DFT results

PBEsol predicts that In2Os2O7 in Fd-3m has a net magnetic moment of 0.15 μB per atom.

PBEsol gives cubic ZrCo$_2$Sn in Fm$\bar{3}$m (constrained to the TiCo$_2$Sn lattice) a net magnetic moment of 0.47 μB per atom. In experiments on unstrained ZrCo2Sn (Fm-3m), the saturation moment per atom is 0.41 μB.